{"compound": "Nb₂SeS₃", "space_group": "No. 164", "method": "GFN1-xTB (tight binding)", "atomic volume [Å³ per atom]": 15.7}
{"compound": "barium nitride (Ba₃N₂)", "space_group": "No. 167", "method": "optB88-vdW", "atomic volume [Å³ per atom]": 27.8}
{"compound": "CaMg₃Sb₂N₆", "space_group": "No. 1", "method": "r²SCAN", "atomic volume [Å³ per atom]": 14.3}
{"compound": "CuHg₂GaTe₄", "space_group": "No. 121", "method": "PET-OMat-S (machine-learned potential)", "atomic volume [Å³ per atom]": 32.3}
{"compound": "MgSn₂S₃", "space_group": "No. 71", "method": "r²SCAN+rVV10", "atomic volume [Å³ per atom]": 22.2}
{"compound": "Sc₂InC", "space_group": "No. 166", "method": "HISS", "atomic volume [Å³ per atom]": 18.5}
{"compound": "MgPb3S4", "space_group": "C2/m", "method": "GAM", "atomic volume [Å³ per atom]": 26.4}
{"compound": "rock-salt strontia", "method": "WC", "atomic volume [Å³ per atom]": 16.8, "experiment": "volume 17.01 Å³/atom (diffraction)"}
{"compound": "Cu₂AlGaSTe₃", "space_group": "No. 1", "method": "PET-MAD-S 1.6 (machine-learned potential)", "atomic volume [Å³ per atom]": 24.9}
{"compound": "Ca4Ir2Pt2C3N", "space_group": "Fmmm", "method": "SG4", "atomic volume [Å³ per atom]": 16.8}
{"compound": "Zr₂FeHg", "space_group": "No. 123", "method": "PBEsol", "atomic volume [Å³ per atom]": 18.2}
{"compound": "K2ThSnSe2S2", "space_group": "P2/m", "method": "r²SCAN", "atomic volume [Å³ per atom]": 29.9}
{"compound": "hexagonal perovskite barium nickelate", "method": "HSE06", "atomic volume [Å³ per atom]": 13.2, "experiment": "volume 13.20 Å³/atom (diffraction)"}
{"compound": "ZrNbSb", "space_group": "I4/mmm", "system": "+1% biaxial strain in the (100) plane", "method": "r²SCAN", "atomic volume [Å³ per atom]": 21.3}
{"compound": "TaZr2SiC4", "space_group": "P3m1", "system": "at 4.5 GPa", "method": "PET-OMat-S (machine-learned potential)", "atomic volume [Å³ per atom]": 14.0}
{"compound": "vanadium (V)", "space_group": "No. 223", "method": "r²SCAN", "atomic volume [Å³ per atom]": 13.6, "experiment": "V (Im-3m): volume 13.86 Å³/atom (diffraction)"}